Computed values

According to GGA-PBEsol, SrAg6Si2 (space group P4/mmm) (constrained to the CaAg6Si2 lattice) has a bulk modulus B_0 of 110 GPa.

According to PET-MAD-S 1.6 (machine-learned potential), Hf2Zr2N3 (space group R3m) (+0.8% uniaxial deformation along [0001]) has a volume of 14 Å³ per atom.

According to vdW-DF3-opt2, SrTiH4 (space group R-3m) (at 6 GPa) has a volume of 10 Å³ per atom.

At the rVV10 level, W2N3 (space group P63/mmc) (+1.2% uniaxial strain along [0001]) shows a density of states N(E) averaged over approximately E_F ± 0.2 eV of 0.406 states/eV per atom, a strain energy per atom of 0.538 meV per atom and a σ (uniaxial, tension positive) of 1.105 GPa.

At the HSE06 level, Ag2MnGeSe4 (space group I-42m) shows a volume of 26 Å³ per atom.

At the GGA-PBEsol level, wolframite-type magnesium tungsten oxide (-0.5% uniaxial deformation along [010]) (remark: doubtful: two programs disagree under PBEsol) shows a harmonic mean of the directional hole effective masses of 3.909 m0.

At the PET-OMAD-S (machine-learned potential) level, Li2HgSiSe4 (space group Pmn21) (remark: without LO-TO splitting) shows a top zone-centre optical mode of 436 cm-1.

At the rev-vdW-DF2 level, Y2H2BrI3 (space group P-6m2) (P3m1 site ordering, fraction of unlike pairs = 15%) shows a volume of 25 Å³ per atom.

According to HSE06, LiGeBiS3 (space group P3m1) has a calculated band gap of 1.6 eV.

According to PET-OMat-S (machine-learned potential), SnTiPtSe6 (space group P-31c) (remark: doubtful: it includes the strain energy of another functional's geometry) has a heat of formation of -0.6 eV atom⁻¹.

At the r²SCAN level, L10 NbIr (-2% uniaxial deformation along [001]) shows a mean lateral strain ε_lat of 0.696 %.

According to r²SCAN, BaGaBO4 (space group Pnma) (remark: doubtful: two programs disagree under PBEsol) has a harmonic mean of the directional hole effective masses of 2.683 m0.

According to PET-OMat-S (machine-learned potential), V5CdC2 (space group Immm) has a bulk modulus B_0 of 180 GPa.

At the r²SCAN level, β-cristobalite silicon dioxide (space group Fd-3m) (+3% uniaxial deformation along [111]) shows a calculated band gap of 5.9 eV. In experiments on unstrained SiO2 (phase not stated), the band gap is 8.8 eV (approximate value).

At the BLYP level, V2Pd3 (space group I4/mmm) (-3% uniaxial deformation along [110]) shows a density of states N(E) averaged over approximately E_F ± 0.2 eV of 1.041 states/eV per atom.

At the HSE06+D3(BJ) level, niobium disulphide (NbS2) (space group P6_3/mmc) (-1% uniaxial deformation along [11-20]) shows a density of states N(E) averaged over approximately E_F ± 0.4 eV of 0.459 states/eV per atom, a strain energy per atom of 1.035 meV per atom and a σ (uniaxial, tension positive) of -2.009 GPa.

According to SevenNet-l3i5 (machine-learned potential), Ru2Ir9Co (space group P4/mmm) (-0.5% biaxial strain in the (100) plane) has a volume of 14 Å³ per atom.

According to r²SCAN, a 2D sheet of tungsten disulphide (WS2) (under an in-plane biaxial strain of -1%) has a strain energy per atom of 3.700 meV per atom and an average in-plane stress (tensile positive) of -1.990 N/m.

At the HSE06 level, Gd3Pt2AuIn3 (space group P-62m) shows a density of states N(E) averaged over approximately E_F ± 0.2 eV of 0.421 states/eV per atom, a spin polarisation in the vicinity of the Fermi level of -19.57 % and a max. atomic spin moment m_s of 7.121 μ_B.

According to OFR2, La3Cu4Ga4 (space group I-43m) has a density of states N(E) averaged over approximately E_F ± 0.4 eV of 0.487 states/eV per atom.

According to SevenNet-l3i5 (machine-learned potential), Nb2WMoCo8 (space group P3m1) has a lowest optical-branch frequency at the BZ center (negative for an imaginary mode) of 19.37 cm-1.

At the GGA-PBEsol level, Ba2FeNi3P8 (space group P-4m2) shows a magnetic moment of 0.1 μB/atom.

At the optB88-vdW level, B2 ZnY (space group Pm-3m) shows a bulk modulus B_0 of 62 GPa. Experimentally, it has a bulk modulus of 64.2 GPa (single crystal, from single-crystal elastic constants).

At the rVV10 level, HfVPt2Se8 (space group P2/m) (AFM, alternating (100) planes) shows a density of states N(E) averaged over approximately E_F ± 0.4 eV of 0.485 states/eV per atom, a max. atomic spin moment m_s of 1.308 μ_B and a total energy referenced to the ferromagnetically initialised calculation of 61.37 meV per V atom.